DFT results

Formula, Space group, Case, Method, V/N [Å3/atom], experimental value
In₃GaSbAs₃, R3m, "biaxial ε∥ = +1%, (0001) plane", MACE-MPA-0 (machine-learned potential), 30, -
CaH₁₂O₆Br₂, P321, uniaxially strained by +0.5% along [0001], DFT (PBEsol), 10, unstrained CaH12O6Br2 (P321): volume 11.04 Å³/atom (diffraction)
bct tin, I4/mmm, -, DFT (PBEsol), 26, volume 29.51 Å³/atom (diffraction)
FeCoPtNi, Pmmm, uniaxially strained by +0.8% along [001], DFT (PBEsol), 12, -